Relaxed structures from a DFT study of Cd on Ta's site in LiTaO3 (R3c)

They can include metastable forms and reference structures, such as a clean host or a free molecule. Learned potentials proposed many of the starting structures, and made any amorphous part.

A periodic cell (CdLi16O48Ta15, charge +2, net moment 1 μB), relaxed in HSE06 with forces of up to 0.11 eV/Å left:
80
Lattice="5.1374 -8.8982 0 -5.1374 -8.8982 0 -5.1374 -2.9661 -9.201" pbc="T T T"
Li -2.675 -16.345 -9.195
Li -7.626 -16.215 -9.128
Li -5.144 -11.865 -9.097
O -0.572 -12.582 -8.579
Ta -2.608 -10.222 -8.625
Ta -5.191 -6.272 -8.616
Ta -5.103 -14.83 -8.435
Ta -7.691 -10.389 -8.414
O -1.616 -12.042 -7.82
O -4.131 -19.381 -7.517
O -4.063 -16.122 -7.487
O -6.756 -15.053 -7.484
O -4.469 -13.318 -7.466
O -6.623 -11.676 -7.453
O -4.069 -10.656 -7.474
O -1.904 -8.872 -7.493
O -6.988 -8.824 -7.475
O -4.108 -7.279 -7.477
O -1.523 -14.999 -7.426
Li -5.119 -17.839 -6.962
Li -2.588 -13.462 -6.812
Li -5.081 -8.986 -6.837
Li -7.422 -13.304 -6.625
Ta -2.522 -16.355 -6.161
Ta -5.037 -11.89 -6.15
Cd 0.046 -11.81 -6.123
Ta -2.531 -7.392 -6.134
O -3.55 -17.612 -5.181
O -3.102 -14.759 -5.194
O -0.98 -13.453 -5.152
O -3.411 -12.091 -5.163
O -5.69 -10.35 -5.184
O -0.824 -10.154 -5.154
O -3.536 -8.708 -5.16
O -0.891 -7.52 -5.169
O -3.165 -5.882 -5.199
O -3.231 -3.23 -5.168
O -6.019 -13.181 -5.131
O -6.045 -7.65 -5.133
Li -7.658 -10.386 -4.828
Li -5.072 -14.805 -4.643
Li -2.599 -10.405 -4.572
Li -5.045 -6.025 -4.509
Ta -0.113 -8.931 -3.99
Ta -5.102 -8.911 -3.892
Ta -2.558 -4.367 -3.851
Ta -2.587 -13.384 -3.772
O 0.925 -13.565 -2.906
O -4.223 -13.547 -2.863
O 0.948 -10.263 -2.946
O 0.722 -7.376 -2.918
O -1.544 -5.815 -2.893
O -1.573 -18.064 -2.835
O -1.57 -14.662 -2.809
O -1.925 -11.834 -2.85
O -4.122 -10.194 -2.822
O -1.616 -9.074 -2.804
O -4.518 -7.427 -2.805
Li -5.111 -11.858 -2.696
O -1.881 -2.947 -2.747
Li -2.49 -16.352 -2.438
Li -0.054 -11.914 -2.214
Li -2.594 -7.417 -2.203
Ta 2.352 -10.332 -1.696
Ta -0.041 -6.119 -1.73
Ta 0.047 -14.782 -1.546
Ta -2.515 -10.349 -1.537
Li -5.022 -8.723 -1.005
O 1.901 -8.803 -0.697
O -0.996 -16.114 -0.604
O -0.606 -13.283 -0.569
O 1.551 -11.677 -0.595
O -0.918 -10.606 -0.553
O -3.144 -8.827 -0.588
O -0.946 -7.282 -0.589
O -3.461 -6.142 -0.602
O 1.619 -6.058 -0.56
O -0.724 -4.493 -0.596
O -3.63 -11.567 -0.428
O -1.019 -1.64 -0.402

A periodic cell (CdLi16O48Ta15, charge +1), relaxed in HSE06 with forces of up to 0.43 eV/Å left:
80
Lattice="5.1374 -8.8982 0 -5.1374 -8.8982 0 -5.1374 -2.9661 -9.201" pbc="T T T"
Li -2.672 -16.358 -9.169
Li -7.643 -16.215 -9.146
Li -5.163 -11.833 -9.11
Ta -2.601 -10.227 -8.613
Ta -5.22 -6.258 -8.607
O -0.586 -12.606 -8.542
Ta -5.101 -14.829 -8.427
Ta -7.69 -10.388 -8.41
O -1.627 -12.069 -7.828
O -4.12 -19.438 -7.496
O -4.097 -16.159 -7.496
O -6.763 -15.044 -7.478
O -6.609 -11.692 -7.471
O -4.071 -10.663 -7.476
O -1.915 -8.862 -7.484
O -7.009 -8.842 -7.462
O -4.127 -7.268 -7.469
O -1.58 -15.037 -7.441
O -4.453 -13.337 -7.448
Li 0.016 -8.994 -6.953
Li -5.105 -8.985 -6.847
Li -2.504 -13.47 -6.706
Li -7.433 -13.287 -6.618
Ta -2.571 -16.345 -6.14
Ta -5.043 -11.897 -6.147
Ta -2.539 -7.374 -6.131
Cd 0.04 -11.837 -6.042
O -3.577 -17.657 -5.186
O -3.224 -14.833 -5.173
O -5.689 -10.339 -5.198
O -0.861 -10.122 -5.17
O -3.55 -8.689 -5.158
O -3.19 -5.857 -5.21
O -1.072 -13.37 -5.126
O -6.024 -13.189 -5.133
O -3.443 -12.071 -5.141
O -6.08 -7.638 -5.124
O -0.913 -7.501 -5.142
O -3.186 -3.197 -5.145
Li -7.642 -10.364 -4.829
Li -5.073 -14.778 -4.594
Li -2.622 -10.392 -4.55
Li -5.114 -5.921 -4.574
Ta -0.124 -8.932 -3.988
Ta -2.468 -13.387 -3.862
Ta -5.114 -8.895 -3.893
Ta -2.551 -4.355 -3.833
O -1.604 -18.062 -2.859
O -4.206 -13.598 -2.884
O 0.944 -13.561 -2.881
O 0.929 -10.283 -2.938
O 0.721 -7.411 -2.896
O -1.541 -5.828 -2.904
O -1.55 -14.695 -2.81
O -1.964 -11.839 -2.804
O -4.141 -10.185 -2.816
O -1.625 -9.087 -2.801
O -4.513 -7.436 -2.789
Li -5.054 -11.901 -2.696
O -1.856 -2.947 -2.726
Li -2.504 -16.348 -2.47
Li -0.072 -11.922 -2.22
Li -2.569 -7.411 -2.163
Ta -0.004 -6.084 -1.76
Ta 2.347 -10.338 -1.696
Ta 0.038 -14.786 -1.545
Ta -2.522 -10.365 -1.531
Li -5.017 -8.744 -0.992
O 1.901 -8.806 -0.697
O -0.978 -16.13 -0.579
O -0.615 -13.284 -0.571
O 1.547 -11.681 -0.586
O -3.151 -8.826 -0.591
O -0.951 -7.246 -0.595
O -3.471 -6.146 -0.585
O -0.722 -4.484 -0.595
O -0.922 -10.603 -0.539
O 1.637 -6.068 -0.549
O -3.638 -11.563 -0.41
O -1.008 -1.628 -0.425

A periodic cell (CdLi16O48Ta15, net moment 1 μB), relaxed in HSE06 with forces of up to 0.19 eV/Å left:
80
Lattice="5.1374 -8.8982 0 -5.1374 -8.8982 0 -5.1374 -2.9661 -9.201" pbc="T T T"
Li -5.181 -11.883 -9.173
Li -7.683 -7.415 -9.142
Li -5.094 -2.962 -9.096
Ta -2.672 -10.271 -8.558
Ta -5.128 -14.837 -8.467
Ta -7.722 -10.364 -8.484
Ta -5.11 -5.943 -8.464
O -1.752 -11.883 -7.765
O -4.232 -19.395 -7.651
O -4.349 -4.497 -7.651
O -4.122 -16.143 -7.515
O -6.765 -15.101 -7.514
O -1.615 -15.061 -7.5
O -4.538 -13.298 -7.504
O -6.718 -11.679 -7.517
O -4.24 -10.562 -7.526
O -1.905 -8.937 -7.47
O -7.067 -8.838 -7.522
O -4.103 -7.301 -7.522
Li -7.698 -13.358 -6.929
Li -5.175 -8.887 -6.864
Li 0.033 -8.937 -6.884
Li -2.565 -13.426 -6.763
Ta -2.573 -16.326 -6.173
Cd 0.022 -11.904 -6.243
Ta -5.149 -11.841 -6.19
Ta -2.586 -7.419 -6.17
O -3.583 -17.638 -5.213
O -3.237 -14.807 -5.225
O -1.098 -13.297 -5.174
O -6.18 -13.148 -5.211
O -3.537 -12.077 -5.217
O -5.761 -10.316 -5.215
O -0.845 -10.152 -5.22
O -3.585 -8.72 -5.199
O -0.934 -7.676 -5.196
O -6.078 -7.633 -5.197
O -3.18 -5.897 -5.205
O -3.169 -3.119 -5.196
Li -2.521 -19.185 -4.553
Li -5.102 -14.818 -4.574
Li -0.015 -14.813 -4.601
Li -2.66 -10.4 -4.519
Ta -2.517 -13.351 -3.896
Ta -5.136 -8.89 -3.874
Ta 0.027 -8.866 -3.814
Ta -2.538 -4.494 -3.808
O -4.239 -13.586 -2.953
O 0.922 -13.524 -2.958
O 1.012 -10.264 -2.96
O -1.644 -18.04 -2.92
O -1.581 -14.661 -2.862
O -1.938 -11.796 -2.935
O -4.114 -10.189 -2.92
O -4.515 -7.352 -2.922
O 0.701 -7.371 -2.895
O -1.544 -5.85 -2.932
O -1.592 -9.089 -2.84
O -1.894 -2.991 -2.819
Li -2.526 -16.318 -2.335
Li -5.071 -11.888 -2.26
Li -0.022 -11.87 -2.253
Li -2.585 -7.456 -2.222
Ta -0.004 -14.845 -1.565
Ta -2.567 -10.385 -1.567
Ta 2.609 -10.423 -1.568
Ta -0.021 -5.9 -1.606
O -3.576 -11.737 -0.679
O -3.462 -6.119 -0.676
O -1.007 -16.123 -0.61
O -0.611 -13.29 -0.626
O 1.567 -11.684 -0.595
O -0.938 -10.615 -0.595
O 1.95 -8.858 -0.612
O -3.185 -8.842 -0.641
O -0.97 -7.235 -0.627
O 1.659 -6.095 -0.634
O -0.641 -4.415 -0.636
O -0.921 -1.71 -0.61
Li -2.539 -13.268 -0.022

A periodic cell (CdLi16O48Ta15, charge -1, net moment 2 μB), relaxed in HSE06 with forces of up to 0.16 eV/Å left:
80
Lattice="5.1374 -8.8982 0 -5.1374 -8.8982 0 -5.1374 -2.9661 -9.201" pbc="T T T"
Li -5.143 -11.856 -9.187
Li -7.688 -7.41 -9.184
Li -2.565 -7.431 -9.189
Li 0.006 -11.867 -9.031
Ta -5.14 -14.833 -8.469
Ta -7.718 -10.368 -8.473
Ta -2.578 -10.407 -8.472
Ta -5.114 -5.928 -8.471
O -4.207 -19.371 -7.633
O -1.676 -11.762 -7.635
O -4.378 -4.474 -7.645
O -4.125 -16.13 -7.507
O -6.77 -15.058 -7.51
O -1.624 -15.048 -7.514
O -4.514 -13.298 -7.515
O -6.707 -11.677 -7.507
O -4.236 -10.588 -7.523
O -1.941 -8.865 -7.517
O -7.052 -8.83 -7.525
O -4.124 -7.278 -7.52
Li -5.14 -8.902 -6.893
Li -0.015 -8.949 -6.863
Li -2.599 -4.411 -6.855
Li -2.508 -13.346 -6.848
Ta -2.563 -16.314 -6.182
Ta -5.138 -11.864 -6.182
Cd 0.001 -11.872 -6.185
Ta -2.575 -7.427 -6.188
O -3.568 -17.617 -5.209
O -3.197 -14.791 -5.211
O -1.084 -13.381 -5.21
O -6.135 -13.169 -5.202
O -3.513 -12.073 -5.206
O -5.76 -10.328 -5.212
O -0.799 -10.129 -5.236
O -3.581 -8.723 -5.206
O -6.066 -7.635 -5.207
O -0.937 -7.643 -5.205
O -3.187 -5.9 -5.213
O -3.256 -3.147 -5.225
Li -2.554 -19.245 -4.578
Li -2.611 -10.388 -4.566
Li -5.108 -5.952 -4.592
Li 0.007 -5.935 -4.543
Ta -2.569 -13.345 -3.856
Ta -5.143 -8.898 -3.878
Ta 0.018 -8.874 -3.835
Ta -2.561 -4.469 -3.844
O -1.643 -18.023 -2.923
O -1.595 -14.652 -2.856
O -4.234 -13.556 -2.936
O 0.918 -13.542 -2.941
O -1.911 -11.804 -2.945
O -4.12 -10.197 -2.916
O 0.995 -10.238 -2.946
O -1.613 -9.084 -2.862
O -4.514 -7.358 -2.927
O 0.665 -7.341 -2.933
O -1.552 -5.797 -2.927
O -1.92 -2.949 -2.868
Li -0.001 -11.871 -2.26
Li 0.01 -2.982 -2.252
Li -2.557 -7.409 -2.25
Li 2.56 -7.411 -2.247
Ta -0.006 -14.847 -1.569
Ta -2.572 -10.377 -1.568
Ta 2.584 -10.387 -1.569
Ta 0.006 -5.924 -1.563
O -3.565 -11.734 -0.673
O 1.903 -8.84 -0.677
O -3.469 -6.121 -0.667
O -1.001 -16.136 -0.618
O -0.613 -13.297 -0.615
O 1.559 -11.682 -0.608
O -0.934 -10.605 -0.606
O -3.189 -8.854 -0.624
O -0.991 -7.246 -0.639
O 1.642 -6.135 -0.637
O -0.643 -4.404 -0.644
O -0.935 -1.7 -0.62

A periodic cell (CdLi16O48Ta15, charge -2, net moment 1 μB), relaxed in HSE06 with forces of up to 0.12 eV/Å left:
80
Lattice="5.1374 -8.8982 0 -5.1374 -8.8982 0 -5.1374 -2.9661 -9.201" pbc="T T T"
Li -7.651 -7.418 -9.192
Li -2.571 -7.436 -9.183
Li 0.02 -11.893 -8.998
Ta -5.134 -14.84 -8.474
Ta -7.715 -10.357 -8.487
Ta -2.567 -10.408 -8.461
Ta -5.121 -5.952 -8.484
O -4.203 -19.357 -7.653
O -4.389 -4.482 -7.663
O -1.696 -11.788 -7.648
O -4.138 -16.147 -7.517
O -6.779 -15.054 -7.527
O -1.635 -15.061 -7.522
O -4.524 -13.305 -7.512
O -6.708 -11.682 -7.515
O -4.237 -10.581 -7.521
O -1.937 -8.867 -7.497
O -7.048 -8.833 -7.531
O -4.123 -7.278 -7.517
Li -5.142 -8.885 -6.91
Li -2.621 -4.425 -6.904
Li -2.487 -13.371 -6.827
Li -0.026 -8.996 -6.822
Ta -2.583 -16.312 -6.178
Ta -5.133 -11.855 -6.196
Cd -0.014 -11.875 -6.178
Ta -2.549 -7.406 -6.169
O -3.562 -17.632 -5.216
O -3.263 -14.824 -5.223
O -1.104 -13.396 -5.15
O -6.162 -13.15 -5.2
O -3.524 -12.078 -5.214
O -5.75 -10.322 -5.217
O -0.752 -10.145 -5.164
O -3.567 -8.708 -5.2
O -6.079 -7.637 -5.206
O -0.937 -7.544 -5.191
O -3.21 -5.871 -5.225
O -3.145 -3.126 -5.243
Li -2.565 -10.387 -4.593
Li -5.132 -5.944 -4.62
Li -2.53 -19.208 -4.546
Li 0.031 -5.947 -4.507
Ta -2.506 -13.364 -3.905
Ta -0.038 -8.957 -3.906
Ta -5.128 -8.895 -3.887
Ta -2.547 -4.498 -3.812
O -4.247 -13.591 -2.958
O 0.904 -13.522 -2.958
O -1.63 -18.03 -2.927
O -1.932 -11.815 -2.928
O -4.126 -10.199 -2.921
O 1.023 -10.245 -2.939
O -4.509 -7.355 -2.932
O 0.644 -7.364 -2.931
O -1.575 -5.819 -2.919
O -1.605 -14.682 -2.828
O -1.628 -9.086 -2.839
O -1.919 -2.973 -2.846
Li -0.011 -11.858 -2.27
Li 2.524 -7.434 -2.269
Li -2.541 -7.428 -2.215
Li 0.028 -3.032 -2.244
Ta -0.014 -14.857 -1.572
Ta -2.573 -10.385 -1.579
Ta 2.575 -10.384 -1.572
Ta 0.059 -5.957 -1.609
O -3.567 -11.742 -0.675
O 1.906 -8.833 -0.679
O -3.462 -6.119 -0.691
O -0.618 -4.422 -0.657
O -0.981 -16.144 -0.598
O -0.614 -13.305 -0.616
O 1.559 -11.683 -0.602
O -0.934 -10.613 -0.609
O -3.193 -8.862 -0.625
O -0.986 -7.243 -0.641
O 1.671 -6.143 -0.631
O -0.94 -1.71 -0.624
Li -0.02 -8.883 -0.014

A periodic cell (CdLi16O48Ta15, charge -3), relaxed in HSE06:
80
Lattice="5.1374 -8.8982 0 -5.1374 -8.8982 0 -5.1374 -2.9661 -9.201" pbc="T T T"
Li -7.65 -7.418 -9.198
Li 0 -11.862 -8.95
Ta -5.138 -14.833 -8.477
Ta -7.71 -10.364 -8.478
Ta -2.581 -10.393 -8.475
Ta -5.118 -5.936 -8.478
O -4.199 -19.352 -7.655
O -1.685 -11.757 -7.654
O -4.381 -4.484 -7.653
O -4.143 -16.147 -7.519
O -1.639 -15.06 -7.518
O -6.772 -15.03 -7.52
O -4.49 -13.306 -7.526
O -6.688 -11.685 -7.513
O -4.231 -10.581 -7.525
O -7.047 -8.836 -7.528
O -1.941 -8.842 -7.522
O -4.127 -7.274 -7.523
Li -5.138 -8.897 -6.919
Li -2.455 -13.334 -6.831
Li -0.04 -8.996 -6.829
Li -2.631 -4.365 -6.822
Ta -2.595 -16.305 -6.176
Ta -5.127 -11.896 -6.177
Ta -2.548 -7.397 -6.174
Cd 0.002 -11.866 -6.124
O -3.566 -17.642 -5.224
O -3.28 -14.842 -5.203
O -1.125 -13.431 -5.171
O -6.055 -13.215 -5.202
O -3.489 -12.064 -5.22
O -5.744 -10.344 -5.212
O -0.789 -10.115 -5.163
O -3.572 -8.703 -5.207
O -6.086 -7.642 -5.207
O -0.938 -7.538 -5.199
O -3.213 -5.884 -5.226
O -3.222 -3.158 -5.164
Li -7.695 -10.371 -4.594
Li -2.577 -10.377 -4.587
Li -5.126 -5.941 -4.596
Li 0.004 -5.931 -4.478
Ta -2.5 -13.355 -3.907
Ta -0.038 -8.952 -3.907
Ta -5.139 -8.9 -3.897
Ta -2.592 -4.385 -3.902
O -1.632 -18.02 -2.927
O -4.221 -13.572 -2.944
O 0.911 -13.547 -2.932
O -1.914 -11.807 -2.929
O -4.124 -10.2 -2.926
O 1.009 -10.235 -2.927
O -4.512 -7.366 -2.932
O 0.638 -7.357 -2.939
O -1.55 -5.774 -2.941
O -1.599 -14.675 -2.829
O -1.633 -9.073 -2.831
O -1.893 -2.944 -2.831
Li 0.002 -11.866 -2.289
Li -2.527 -7.36 -2.239
Li 2.505 -7.405 -2.236
Li 0.032 -3.023 -2.239
Ta -0.001 -14.845 -1.579
Ta -2.573 -10.371 -1.579
Ta 2.58 -10.381 -1.576
Ta 0 -5.932 -1.647
O -3.571 -11.734 -0.68
O 1.903 -8.833 -0.682
O -1.008 -7.242 -0.652
O -3.461 -6.122 -0.68
O -0.986 -16.135 -0.609
O -0.616 -13.301 -0.611
O 1.562 -11.683 -0.606
O -0.936 -10.604 -0.604
O -3.202 -8.871 -0.609
O 1.637 -6.155 -0.65
O -0.623 -4.406 -0.649
O -0.943 -1.687 -0.605
Li -0.017 -8.854 -0.002
Li 2.545 -4.492 -0.002

A periodic cell (CdLi16O48Ta15, charge -2, net moment 1 μB), relaxed in HSE06 with forces of up to 0.24 eV/Å left:
80
Lattice="5.1374 -8.8982 0 -5.1374 -8.8982 0 -5.1374 -2.9661 -9.201" pbc="T T T"
Li -5.141 -11.85 -9.183
Li -2.587 -7.459 -9.193
Li -0.021 -11.869 -8.982
Ta -5.146 -14.836 -8.478
Ta -7.726 -10.378 -8.468
Ta -2.584 -10.388 -8.484
Ta -5.1 -5.931 -8.49
O -1.683 -11.753 -7.657
O -4.379 -4.473 -7.657
O -4.209 -19.341 -7.645
O -4.126 -16.118 -7.502
O -6.771 -15.029 -7.519
O -1.62 -15.039 -7.521
O -4.501 -13.294 -7.532
O -6.703 -11.679 -7.494
O -4.229 -10.585 -7.518
O -7.043 -8.832 -7.529
O -1.94 -8.843 -7.528
O -4.12 -7.27 -7.525
Li -2.538 -13.327 -6.934
Li -5.117 -8.9 -6.915
Li -0.041 -8.963 -6.824
Li -2.626 -4.38 -6.816
Ta -2.551 -16.329 -6.203
Ta -5.128 -11.892 -6.174
Cd 0.006 -11.848 -6.166
Ta -2.547 -7.405 -6.178
O -3.551 -17.596 -5.213
O -3.146 -14.769 -5.214
O -1.097 -13.503 -5.213
O -6.053 -13.211 -5.194
O -3.474 -12.073 -5.218
O -5.745 -10.345 -5.206
O -0.758 -10.13 -5.155
O -3.564 -8.709 -5.204
O -6.058 -7.649 -5.221
O -0.925 -7.548 -5.214
O -3.198 -5.892 -5.221
O -3.259 -3.175 -5.162
Li -2.567 -10.38 -4.608
Li 2.568 -10.376 -4.589
Li -5.064 -6.017 -4.555
Li -0.003 -5.95 -4.501
Ta -5.137 -8.916 -3.891
Ta -0.039 -8.941 -3.909
Ta -2.591 -4.387 -3.903
Ta -2.618 -13.346 -3.806
O -1.883 -11.81 -2.961
O 0.635 -7.325 -2.958
O -1.627 -18.017 -2.927
O 0.898 -13.554 -2.941
O -4.25 -13.525 -2.922
O -4.111 -10.204 -2.924
O 1.016 -10.211 -2.927
O -4.528 -7.357 -2.941
O -1.558 -5.769 -2.925
O -1.628 -14.645 -2.822
O -1.632 -9.065 -2.833
O -1.908 -2.94 -2.839
Li 0.02 -11.857 -2.273
Li -2.558 -7.365 -2.262
Li 2.504 -7.408 -2.238
Li -0.012 -2.982 -2.202
Ta 0.002 -14.844 -1.575
Ta -2.568 -10.359 -1.574
Ta 2.577 -10.374 -1.578
Ta -0.039 -5.971 -1.61
O -3.557 -11.735 -0.692
O 1.903 -8.83 -0.681
O -3.463 -6.13 -0.676
O 1.621 -6.149 -0.651
O -0.995 -16.131 -0.621
O -0.609 -13.303 -0.604
O 1.561 -11.676 -0.609
O -0.932 -10.605 -0.614
O -3.2 -8.871 -0.604
O -1.007 -7.266 -0.63
O -0.627 -4.417 -0.644
O -0.935 -1.694 -0.621
Li -2.526 -4.438 -0.019

A periodic cell (CdLi16O48Ta15, charge +1, net moment 2 μB), relaxed in HSE06 with forces of up to 0.41 eV/Å left:
80
Lattice="5.1374 -8.8982 0 -5.1374 -8.8982 0 -5.1374 -2.9661 -9.201" pbc="T T T"
Li -2.677 -16.32 -9.158
Li -5.117 -11.921 -9.171
Li -2.555 -7.413 -9.128
Ta -5.243 -6.208 -8.667
Ta -5.167 -14.827 -8.472
Ta -7.724 -10.362 -8.45
Ta -2.562 -10.38 -8.468
O -4.254 -19.253 -7.704
O -1.626 -11.746 -7.674
O -1.703 -15.122 -7.616
O -4.15 -16.101 -7.489
O -6.803 -15.043 -7.521
O -4.54 -13.273 -7.535
O -4.221 -10.587 -7.506
O -1.918 -8.851 -7.506
O -7.054 -8.849 -7.491
O -4.142 -7.282 -7.537
O -6.762 -11.683 -7.42
Li -2.57 -13.376 -7.092
O -4.63 -4.774 -7.114
Li -5.148 -17.683 -6.905
Li -5.131 -8.904 -6.836
Li -2.462 -4.497 -6.727
Ta -2.559 -16.312 -6.178
Ta -5.121 -11.84 -6.199
Cd -0.008 -11.508 -6.178
Ta -2.553 -7.425 -6.161
O -0.236 -13.691 -6.047
O -3.605 -17.587 -5.217
O -3.071 -14.698 -5.23
O -6.113 -13.158 -5.182
O -3.438 -12.11 -5.231
O -5.726 -10.34 -5.19
O -3.585 -8.704 -5.201
O -6.072 -7.646 -5.203
O -0.923 -7.56 -5.197
O -3.12 -5.882 -5.187
O -3.212 -3.09 -5.191
O -0.909 -10.138 -5.003
Li -0.023 -5.982 -4.635
Li -2.518 -19.164 -4.499
Li -2.678 -10.39 -4.528
Li -5.003 -6.068 -4.478
Ta -5.133 -8.89 -3.875
Ta -0.065 -8.939 -3.878
Ta -2.763 -13.325 -3.774
Ta -2.485 -4.481 -3.788
O -1.525 -14.559 -3.011
O 0.93 -13.498 -2.991
O -1.619 -18.035 -2.908
O -1.965 -11.812 -2.93
O -4.108 -10.186 -2.908
O 1.032 -10.212 -2.931
O -4.516 -7.332 -2.945
O 0.699 -7.304 -2.946
O -1.538 -5.828 -2.892
O -4.303 -13.486 -2.839
O -1.893 -2.958 -2.814
O -1.616 -9.017 -2.735
Li -2.508 -16.328 -2.297
Li -5.161 -11.754 -2.329
Li -0.025 -11.835 -2.267
Li -2.628 -7.391 -2.255
Ta 0.009 -14.792 -1.599
Ta 2.554 -10.375 -1.551
Ta 0.02 -6.129 -1.583
Ta -2.576 -10.333 -1.545
O -1.05 -16.075 -0.7
O 1.916 -8.817 -0.665
O -3.462 -6.129 -0.71
O -0.618 -13.279 -0.626
O -3.627 -11.666 -0.562
O 1.539 -11.662 -0.596
O -0.951 -10.604 -0.6
O -0.979 -7.332 -0.578
O 1.628 -6.095 -0.609
O -0.747 -4.531 -0.645
O -0.933 -1.714 -0.556
O -3.255 -8.883 -0.538
Li 5.046 -8.774 -0.018

A periodic cell (CdLi16O48Ta15, charge +3), relaxed in HSE06 with forces of up to 0.23 eV/Å left:
80
Lattice="5.1374 -8.8982 0 -5.1374 -8.8982 0 -5.1374 -2.9661 -9.201" pbc="T T T"
Li -2.689 -16.342 -9.182
Li -7.629 -16.202 -9.109
Li -5.134 -11.877 -9.105
O -0.537 -12.605 -8.594
Ta -2.603 -10.236 -8.616
Ta -5.208 -6.28 -8.608
Ta -5.102 -14.831 -8.422
Ta -7.677 -10.395 -8.412
O -1.53 -12.05 -7.781
O -4.082 -16.135 -7.475
O -6.765 -15.069 -7.477
O -6.646 -11.681 -7.462
O -4.09 -10.664 -7.477
O -1.916 -8.889 -7.478
O -7.013 -8.849 -7.461
O -4.118 -7.293 -7.472
O -4.153 -19.457 -7.419
O -1.551 -15.037 -7.437
O -4.484 -13.327 -7.433
Li -5.13 -17.836 -6.936
Li -2.531 -13.481 -6.76
Li -5.09 -8.977 -6.821
Li -7.417 -13.352 -6.677
Ta -2.536 -16.355 -6.151
Ta -5.042 -11.861 -6.148
Cd 0.074 -11.839 -6.101
Ta -2.543 -7.403 -6.131
O -3.213 -3.262 -5.311
O -3.566 -17.616 -5.163
O -3.098 -14.759 -5.189
O -0.963 -13.269 -5.168
O -5.707 -10.329 -5.195
O -0.84 -10.156 -5.174
O -3.548 -8.713 -5.151
O -0.906 -7.515 -5.15
O -3.187 -5.891 -5.186
O -6.093 -13.141 -5.127
O -3.453 -12.07 -5.137
O -6.063 -7.636 -5.113
Li -7.652 -10.37 -4.751
Li -5.049 -14.79 -4.635
Li -5.101 -5.943 -4.575
Li -2.612 -10.383 -4.529
Ta -0.134 -8.937 -3.989
Ta -5.104 -8.901 -3.883
Ta -2.536 -13.339 -3.812
Ta -2.548 -4.465 -3.8
O -1.544 -14.656 -2.854
O -4.203 -13.581 -2.894
O 0.943 -13.56 -2.882
O 0.935 -10.266 -2.944
O 0.699 -7.391 -2.892
O -1.558 -5.819 -2.874
O -1.597 -18.074 -2.843
O -1.95 -11.819 -2.813
O -4.141 -10.186 -2.799
O -1.63 -9.083 -2.804
O -4.523 -7.432 -2.775
O -1.92 -2.952 -2.803
Li -5.112 -11.877 -2.651
Li -2.493 -16.35 -2.623
Li -0.061 -11.908 -2.198
Li -2.598 -7.444 -2.197
Ta 2.34 -10.336 -1.694
Ta 0.014 -6.108 -1.697
Ta 0.013 -14.787 -1.536
Ta -2.528 -10.354 -1.511
Li -5.023 -8.724 -1.041
O 1.901 -8.825 -0.653
O -1.001 -16.124 -0.59
O -0.624 -13.283 -0.569
O 1.539 -11.685 -0.594
O -3.155 -8.81 -0.577
O -0.965 -7.248 -0.559
O -0.726 -4.482 -0.626
O -0.928 -10.597 -0.53
O -3.511 -6.155 -0.531
O 1.627 -6.055 -0.544
O -3.64 -11.56 -0.409
O -1.036 -1.653 -0.394

A periodic cell (CdLi16O48Ta15, charge +3), relaxed in HSE06 with forces of up to 0.14 eV/Å left:
80
Lattice="5.1374 -8.8982 0 -5.1374 -8.8982 0 -5.1374 -2.9661 -9.201" pbc="T T T"
Li -7.631 -16.201 -9.114
Li -5.163 -11.887 -9.121
O -0.596 -12.585 -8.599
Ta -2.586 -10.238 -8.607
Ta -5.197 -6.284 -8.595
Ta -5.106 -14.844 -8.444
Ta -7.707 -10.371 -8.415
O -1.637 -12.058 -7.82
O -4.148 -19.376 -7.515
O -4.06 -16.115 -7.485
O -6.766 -15.092 -7.492
O -6.658 -11.673 -7.457
O -4.09 -10.655 -7.476
O -1.904 -8.904 -7.467
O -7.004 -8.807 -7.481
O -4.109 -7.304 -7.467
O -1.499 -14.967 -7.376
O -4.532 -13.324 -7.448
Li -5.108 -17.817 -6.959
Li -2.675 -13.485 -6.852
Li -5.1 -8.96 -6.84
Li -7.387 -13.389 -6.704
Ta -2.521 -16.344 -6.151
Ta -5.057 -11.835 -6.18
Cd 0.043 -11.811 -6.171
Ta -2.542 -7.397 -6.126
O -3.553 -17.591 -5.163
O -3.126 -14.749 -5.194
O -3.451 -12.118 -5.18
O -5.702 -10.319 -5.199
O -0.9 -7.527 -5.159
O -3.16 -5.86 -5.206
O -3.127 -3.134 -5.173
O -0.889 -13.393 -5.074
O -6.146 -13.115 -5.136
O -0.806 -10.186 -5.131
O -3.531 -8.717 -5.143
O -6.054 -7.643 -5.117
Li -5.076 -14.812 -4.671
Li -7.611 -10.27 -4.694
Li -2.591 -10.434 -4.551
Li -5.036 -6.039 -4.509
Ta -0.121 -8.939 -3.985
Ta -5.088 -8.908 -3.889
Ta -2.624 -13.39 -3.778
Ta -2.498 -4.471 -3.741
O 0.906 -13.539 -2.953
O 0.964 -10.279 -2.959
O -1.585 -18.102 -2.853
O -4.261 -13.55 -2.868
O 0.719 -7.385 -2.891
O -1.548 -5.854 -2.863
O -1.596 -14.663 -2.815
O -1.975 -11.836 -2.85
O -4.139 -10.187 -2.8
O -1.617 -9.086 -2.794
O -4.531 -7.41 -2.812
O -1.888 -3.002 -2.701
Li -5.114 -11.847 -2.599
Li -2.485 -16.379 -2.54
Li -0.088 -11.901 -2.231
Li -2.602 -7.452 -2.176
Ta 2.343 -10.334 -1.68
Ta 0.021 -6.141 -1.669
Ta 0.019 -14.782 -1.554
Ta -2.526 -10.35 -1.526
Li -5.013 -8.714 -1.005
O 1.891 -8.809 -0.69
O -0.993 -16.114 -0.598
O -0.622 -13.285 -0.58
O 1.543 -11.684 -0.582
O -0.928 -10.619 -0.555
O -3.146 -8.813 -0.59
O -0.939 -7.279 -0.567
O -3.479 -6.136 -0.618
O -0.727 -4.502 -0.586
O 1.638 -6.05 -0.538
O -3.648 -11.556 -0.404
O -1.046 -1.66 -0.382
Li 2.449 -13.388 0.001
